Calculated properties

Formula; Space group; Case; experimental value; Theory; Result
Al8P7As; R3; -; -; PBEsol; "mass per unit volume 2.785 g/cm³; mean nearest-neighbour (NN) spacing 2.342 angstrom; cell parameter a 9.489 angstrom; c-axis length 11.64 angstrom; Al-site bond length averaged over the 4 nearest neighbours 2.402 angstrom"
monoclinic NaOH; P21/m; +1.5% uniaxial strain along [010]; -; GW (G₀W₀@PBE); calculated lowest direct bandgap 5.884 eV
ScBiO2S; I4mm, #107; -; -; MACE-MPA-0+D3(BJ) (machine-learned potential); atomic volume 15 Å^3/atom
CoAg; P-6m2, #187; -; -; revTPSS; magnetic moment per atom 0.9 μB/atom
LiNiGa2; Fm-3m, #225; -; -; PBE; atomic volume 13 Å^3/atom
tetragonal PbTiO3; P4mm, #99; +1.6% [110] uniaxial strain, lateral dimensions fixed; -; PBEsol; min. optical phonon freq. at Γ (imag. as negative) 82.62 cm^-1
Pb5Sn5S6Te4; Cm, #8; -; -; PET-OMAD-S (machine-learned potential); "G_Hill 17.22 GPa; polycrystalline Young's modulus (Hill) 44.82 GPa; Poisson's ratio (Voigt–Reuss–Hill average) 0.301; speed of sound (longitudinal, polycrystalline) 2.952 km s⁻¹; aggregate shear-wave velocity VS 1.574 km s⁻¹; θD from elastic constants 172.7 K"
Se; P3121, #152; -1.6% (0001) biaxial strain; unstrained Se (P3221): smallest direct gap 1.95 eV (at an unstated temperature); PBE+D3(BJ); calculated lowest direct bandgap 0.331 eV
alpha-Ga4GeO8; C2/m; -1% biaxial strain in the (010) plane; -; PBEsol; electron effective mass 0.26 mₑ
Ba2TiVO6; P4/mmm, #123; +3% axial strain in the [001] direction; -; r2SCAN; calculated bandgap 0.0 eV
ScInAl2N4; P2/m, #10; +2% (001) biaxial strain; -; PBE; "cell parameter a 5.399 angstrom; b 3.146 angstrom; c-axis length 5.346 angstrom; mass per unit volume 5.237 g/cm³; mean nearest-neighbour (NN) spacing 2.149 angstrom; min. Al–1NN distance 2.103 angstrom"
Ta2NbCo9; P-3m1, #164; -1.5% axial strain in the [11-20] direction; -; r2SCAN; atomic volume 12 Å^3/atom